Computed values

tetragonal intermetallic CoPtNi6 [P4/mmm, no. 123] by SevenNet-l3i5 (machine-learned potential) (remark: without LO-TO splitting) => highest optical phonon frequency at Γ 285 cm-1
monoclinic ordered Mg0.375Cd0.125Zn0.5Se [Pm, no. 6] by mBJ => calculated Eg (direct) 2.818 eV
GeSc2Te4, 2D slab by DFT (PBEsol) => ionization potential (IP) 5.3 eV
WMoS4 [P-6m2], +2% biaxial strain in the (0001) plane, other dimensions held by PBE+D3(BJ) => mean distance to the closest neighbouring atom 2.418 Å, shortest Mo–neighbor distance in the first coordination shell 2.415 Å, distance from Mo to its farthest first-shell neighbor 2.415 Å
BiVN2F2 [Cmmm] by DFT (LDA) => total magnetic moment per atom 0.2 μB/atom
orthorhombic La2Ti2O7 (lanthanum titanium oxide) [Cmc21, no. 36], -2.25% biaxial strain in the (001) plane by rev-vdW-DF2 => conduction-band effective mass 1.84 m_e
trigonal TiPtSe4 (titanium platinum selenide) [P-3m1, no. 164], +2% biaxial strain in the (0001) plane by rev-vdW-DF2 => density of states within about 0.2 eV of the Fermi energy 0.328 states/eV per atom, strain-induced change in total energy 7.479 meV per atom, average in-plane stress (tensile positive) 2.775 GPa
orthorhombic ordered Cd0.25Hg0.75S0.75Se0.25 [Amm2, no. 38] by DFT (PBE) => density 6.694 g/cm3, mean distance to the closest neighbouring atom 2.595 Å, lattice parameter a 4.275 Å, b lattice parameter 8.542 Å, c-axis length 12.08 Å, avg. NN distance at the Hg site (4 neighbors) 2.619 Å
rhombohedral CsAuF2 (cesium gold fluoride) [R-3m, no. 166] by DFT (LDA) (remark: doubtful: it relaxed to a cell whose proportions differ from the given one's by over 8%) => E_form -1.5 eV atom⁻¹
orthorhombic Cu3PSb [Pmm2, no. 25] by PBE+D3(BJ) => density of states within about 0.2 eV of the Fermi energy 0.342 states/eV per atom
trigonal ordered InSe0.25S0.75 [P-3m1, no. 164], +1% biaxial strain in the (0001) plane by PBE+D3(BJ) => calculated Eg (direct) 0.504 eV
monoclinic Ir2PtNiSi4 (iridium platinum nickel silicide) [Pm, no. 6], -1% biaxial strain in the (100) plane by DFT (r2SCAN) => volume 14 A^3/atom
VS2 (vanadium sulfide), 2D slab, on the lattice of TaS2 by WC => maximum atom-resolved spin moment 0.929 μ_B
CoPdO2 delafossite, -1% biaxial strain in the (0001) plane by DFT (LDA) => calculated band gap 0.0 eV [measured: unstrained CoPdO2 (R-3m): band gap 0 eV (a metal, no gap)]
ScBN2 [P-3m1] by rev-vdW-DF2 (remark: without LO-TO splitting) => highest optical phonon frequency at Γ 901 cm-1
LiPSe2 [C2/m] by DFT (PBE) => E_form -0.5 eV atom⁻¹